formula & space group & system & functional & result & experiment \\
\hline
monoclinic TiSiN$_2$O & Cm & - & GGA-PBE & density 2.988 g/cc; average nearest-neighbor distance 1.731 angstrom; unit-cell edge length a 5.368 angstrom; b-axis length 9.615 angstrom; c lattice constant 5.240 angstrom; ∠(a, c) of the conventional cell 99.62 deg & - \\
hexagonal MoP & P$\bar{6}$m2 & - & GGA-PBE & DOS at E$_F$ 0.379 states/eV per atom; average electron speed at the Fermi level 6.336 10⁵ m/s & - \\
monoclinic HfZrO$_4$ & P2$_1$/m & - & HSE06@PBE & calculated direct band gap 6.374 eV & - \\
orthorhombic ZrSi$_4$C$_4$Sn & Imm2 & - & GGA-PBE & ΔH$_f$ 0.07 eV atom⁻¹ & - \\
WC-type VN & P-6m2 & at 9 GPa & r²SCAN & DOS at E$_F$ 0.084 states/eV per atom & - \\
Co2Ru3Si10 & I4/mmm & - & GGA-PBEsol & average DOS within approximately ±0.4 eV of the Fermi level 0.458 states/eV per atom & - \\
tetragonal CdSnO$_2$ & P4/nmm & at 1.5 gigapascals & r2SCAN+rVV10 & m$_e$* 0.47 m₀ & - \\
WTa2 & I4/mmm & - & PW91 & average DOS within approximately ±0.2 eV of the Fermi level 0.926 states/eV per atom; average electron speed at the Fermi level 5.326 10⁵ m/s & - \\
moissanite-6H (SiC) & - & - & r2SCAN+D4 & mean atomic volume 10.3 Å3/atom & volume = 10.36 Å³/atom (6-layer polytype, diffraction) \\
cubic K$_2$SnCl$_6$ & Fm$\bar{3}$m & - & LDA & m$_e$* 0.36 m₀ & - \\
monoclinic Ta$_2$WC$_3$ & C2/m & under biaxial strain of +0.5% in the (001) plane & GGA-PBEsol & average DOS within approximately ±0.4 eV of the Fermi level 0.363 states/eV per atom; strain-induced change in total energy 1.088 meV/atom; ⟨σ$_∥$⟩ (tension positive) 3.271 GPa & - \\
perovskite LaLuO$_3$ & - & uniaxial [001] strain of +2% & MACE-MPA-0+D3(BJ) (machine-learned potential) & mean atomic volume 14.5 Å3/atom & - \\
Pb3C2Ge & Imm2 & - & vdW-DF-C09 & mean atomic volume 23.1 Å3/atom & - \\
cubic CaCl$_2$ & Fm$\bar{3}$m & - & GGA-PBEsol & bulk elastic modulus 44 GPa & - \\
FeB-type YNi & Pnma & at 10 gigapascals & GGA-PBEsol & unit-cell edge length a 6.620 angstrom; b-axis length 4.089 angstrom; c lattice constant 5.162 angstrom; density 7.015 g/cc; average nearest-neighbor distance 2.623 angstrom; minimum first-shell coordination distance d$_{min}$ of Y 2.738 angstrom & YNi (Pnma): a = 7.156, b = 4.124, c = 5.515 Å (diffraction, on the paper's own axes) \\
Sn2V4C3Ge3 & P3m1 & - & rev-vdW-DF2 & average DOS within approximately ±0.4 eV of the Fermi level 0.839 states/eV per atom; spin polarisation in the vicinity of the Fermi level 7.49 %; max. atomic spin moment m$_s$ 1.465 μB & - \\